Simulation summary

With r2SCAN+U, we obtain for monoclinic Cu2PbF6 [C2/m, no. 12] an average volume per atom of 14.5 Å3/atom.
Calculations on monoclinic Zn2MgK2Se4 [C2/m, no. 12] with r2SCAN+rVV10 yield an average volume per atom of 24.6 Å3/atom.
Calculations on Co2NiRh [Pmma] with r²SCAN yield an average volume per atom of 11.7 Å3/atom.
Calculations on rhombohedral Cs2MnC2O6 [R-3m, no. 166] with r2SCAN+U yield an average volume per atom of 15.8 Å3/atom.
Calculations on monoclinic RuCa2F8 [C2/m, no. 12] with r²SCAN yield an average volume per atom of 13.5 Å3/atom.
With r²SCAN, we obtain for tetragonal Zr2MgLa [P4mm, no. 99] an average volume per atom of 26.3 Å3/atom.
With r²SCAN, we obtain for rhombohedral Ru2O3F3 [R-3, no. 148] an average volume per atom of 12.5 Å3/atom.
With r²SCAN, we obtain for CaMgAg4 [C2/m] an average volume per atom of 19.9 Å3/atom.
With r²SCAN, we obtain for tetragonal Zn5PtNi2Mg2 [P4/mbm, no. 127] an average volume per atom of 14.3 Å3/atom.
With r2SCAN+rVV10, we obtain for triclinic ZnK4P2S8 [P-1, no. 2] an average volume per atom of 25.2 Å3/atom.
Calculations on (NH4)2BeF4 [Pnma] with r2SCAN+rVV10 yield an average volume per atom of 7.5 Å3/atom. As measured, it has a volume of 7.67 Å³/atom (200 K, diffraction).
With r²SCAN, we obtain for Pt2B [Pnnm] an average volume per atom of 13.1 Å3/atom.
With r²SCAN, we obtain for orthorhombic SnRh6Sc5 [Immm, no. 71] an average volume per atom of 16.5 Å3/atom.
With r2SCAN+rVV10, we obtain for orthorhombic Pd2Ba3As2 [Immm, no. 71] an average volume per atom of 28.9 Å3/atom.
With r²SCAN, we obtain for cubic SnAuAgLa [F-43m, no. 216] an average volume per atom of 23.5 Å3/atom.
Calculations on trigonal Ga2Rh2MgSc [P-3m1, no. 164] with r²SCAN yield an average volume per atom of 15.8 Å3/atom.